DFT results

We ran revPBE+D3(BJ) on a 2D sheet of AgP₂BiSe₆ (-1.5% biaxial strain in its plane) and found that its calculated direct band gap is 1.577 eV.
When W3MoSe4Te4 (Pmm2) (+2% uniaxial strain along [001], other dimensions held) is calculated with PBE0@PBE, the calculated direct band gap is 1.904 eV.
We ran HSE06 hybrid DFT on Mg2Pd3O8 (P63mc) (on the lattice of Mg2Ni3O8) and found that its calculated direct band gap is 2.683 eV.
When wurtzite MgTe (P63mc) (-3% biaxial strain in the (0001) plane) is calculated with DFT (PBEsol), the calculated direct band gap is 2.329 eV. Experiment gives unstrained MgTe (β, wurtzite, P63mc) a band gap of 3.49 eV (direct).
When Ba₂SnTiO₆ (P4/mmm) (-1% biaxial strain in the (001) plane) is calculated with HSE06 hybrid DFT, the calculated direct band gap is 3.462 eV.
When LaYCr2O6 (R3) (at 5 GPa) is calculated with r2SCAN meta-GGA, the calculated direct band gap is 2.462 eV.
When Mg3H4Se5 (P-3m1) (at 2 GPa) is calculated with PBE+D3(BJ), the calculated direct band gap is 2.414 eV.
When CsPbI3 (I4/mcm) is calculated with PBE0@PBE (remark: doubtful: the k-mesh, or the interpolation on it, may be too coarse), the calculated direct band gap is 2.499 eV.
We ran GW (G0W0@PBE) on Cu2GaAlO4 (P-3m1) and found that its calculated direct band gap is 3.475 eV.
When CdSnF₆ (R3̄) (+3% biaxial strain in the (0001) plane) is calculated with DFT (PBE), the calculated direct band gap is 3.859 eV.
We ran GFN1-xTB (tight binding) on silicon carbide (R3̄m) (+0.8% uniaxial strain along [11-20]) and found that its calculated direct band gap is 1.798 eV. Experiment gives unstrained SiC (cubic, F-43m) a smallest direct gap of 6.0 eV (300 K).
We ran HSE06@PBE on WMoO6 (Amm2) (-1% biaxial strain in the (001) plane) and found that its calculated direct band gap is 3.135 eV.
We ran HSE06@PBE on Na₂BaMgP₂O₈ (P3̄) (-2.25% biaxial strain in the (0001) plane, other dimensions held) and found that its calculated direct band gap is 7.384 eV.
When Mo4S5Se3 (Pm) (Pm order with 25% unlike pairs) is calculated with HSE06 hybrid DFT, the calculated direct band gap is 1.766 eV.
We ran DFT (PBE) on silica (Fddd) and found that its calculated direct band gap is 5.590 eV. In the lab, SiO2 (P42/mnm) shows an optical gap of 8.75 eV (single crystal, 290 K, optical absorption threshold).
We ran RPBE on niobium pentoxide (Pbam) and found that its calculated direct band gap is 2.638 eV. In the lab, Nb2O5 (orthorhombic T-phase, Pbam) shows a band gap of 3.42 eV (powder, UV-vis spectroscopy).
We ran r2SCAN meta-GGA on HfZrTi₂O₈ (P4̄m2) and found that its calculated direct band gap is 2.731 eV.
We ran HSE06@PBE on wurtzite aluminum nitride (P6₃mc) (+2.4% uniaxial strain along [11-20]) and found that its calculated direct band gap is 5.199 eV. Experiment gives unstrained AlN (adamantine, P63mc) a band gap of 6.2 eV (300 K).
When Ga4Se3S (P3m1) (+2.4% shear strain between [11-20] and [0001]) is calculated with r²SCAN+D3(BJ), the calculated direct band gap is 1.451 eV.
When Na4ZrCO6 (C2) (+3% biaxial strain in the (010) plane) is calculated with DFT-LDA, the calculated direct band gap is 3.559 eV.
When ScGe₂SbTe₅ (P3m1) is calculated with GW (G0W0@PBE), the calculated direct band gap is 0.582 eV.
When 1T-tin diselenide (P3̄m1) is calculated with HSE06@PBE, the calculated direct band gap is 1.462 eV. In the lab, it shows a smallest direct gap of 1.62 eV (CdI2 type, single crystal, 300 K, forbidden direct transitions, optical absorption edge).
When GeIn₂Sb₂Te₇ (P3m1) (on the lattice of GeBi2Sb2Te7) is calculated with HSE06 hybrid DFT, the calculated direct band gap is 0.865 eV.
We ran DFT (PBEsol) on NbVO₅ (Cm) (-1.5% biaxial strain in the (001) plane) and found that its calculated direct band gap is 2.062 eV.
We ran SCAN on InGa₃As₄ (P4̄m2) (on the lattice of InGa3P4) and found that its calculated direct band gap is 1.114 eV. Experimentally, In0.25Ga0.75As (alloy, F-43m) has a band gap of 1.18 eV (film, strained on GaAs, optical measurement).
When thortveitite-type yttrium disilicate (+1% uniaxial strain along [001]) is calculated with WC, the calculated direct band gap is 4.794 eV.
We ran HSE06@PBE on Ga₃PO₇ (R3m) (+3% biaxial strain in the (0001) plane, other dimensions held) and found that its calculated direct band gap is 4.214 eV.
When PAsO₄ (Pnma) (-3% biaxial strain in the (100) plane) is calculated with DFT-LDA, the calculated direct band gap is 4.916 eV.
When Be₃Zn₃S₄Se₂ (Cm) (+0.5% uniaxial strain along [001]) is calculated with DFT (PBE), the calculated direct band gap is 2.835 eV.
We ran GW (G0W0@PBE) on zinc blende SiGe (F4̄3m) (-0.75% biaxial strain in the (001) plane) and found that its calculated direct band gap is 2.405 eV.
When SrCaTi₂O₆ (Cmcm) (-1% biaxial strain in the (001) plane) is calculated with LAK, the calculated direct band gap is 2.661 eV.
When In₂AlAs₃ (P3m1) (-2% uniaxial strain along [1-100]) is calculated with r²SCAN+rVV10, the calculated direct band gap is 0.650 eV.